Computed values

Compound	Symmetry	System	observed	Method	Remark	Theoretical band gap [eV]
chalcopyrite silver aluminium selenide	I-42d	uniaxial strain ∥ [100]: -1%	unstrained AgAlSe2 (chalcopyrite, I-42d): band gap = 2.55 eV	HSE06	-	2.3
Ca2InSbO6	C2/m	-0.8% biaxial strain in the (100) plane	unstrained Ca2InSbO6 (P21/c): band gap = 4.5 eV (powder, diffuse reflectance)	r²SCAN	-	3.0
Cu3Si2	R-3m	+3.38% shear strain between [0001] and [1-100]	-	r²SCAN	-	0.0
TiSi2C3	P3m1	at 5 GPa	-	PBEsol	-	1.2
2H-molybdenum ditelluride	P6<sub>3</sub>/mmc	-	band gap = 1.0 eV (2H)	LDA	-	0.6
tetragonal SrPb<sub>2</sub>Bi	P4/mmm	(110) biaxial strain, ε<sub>∥</sub> = +1.6%, ε<sub>⊥</sub> = 0	-	HSE06	-	0.0
monoclinic BaAu<sub>2</sub>SnTe<sub>2</sub>Se<sub>2</sub>	C2	-	-	PBEsol	doubtful: it relaxed to a cell whose proportions differ from the given one's by over 8%	0.1
delafossite LaCuO<sub>2</sub>	R-3m	uniaxial strain ∥ [11-20]: +1%	-	HSE06	-	3.8